Benchmark for RbSmO2 (R-3m)

Lattice constant a
- calculated, DFT-PBEsol: 3.557 Å
- lab: 3.595 Å (diffraction)

Lattice constant c
- calculated, DFT-PBEsol: 19.28 Å
- lab: 19.55 Å (diffraction)

Volume
- calculated, DFT-r2SCAN: 18.17 Å³/atom
- calculated, DFT-PBE: 18.61 Å³/atom
- calculated, MACE-MPA-0 (machine-learned potential): 18.71 Å³/atom
- calculated, r2SCAN+rVV10: 17.98 Å³/atom
- calculated, DFT-PBEsol: 17.6 Å³/atom
- lab: 18.23 Å³/atom (diffraction)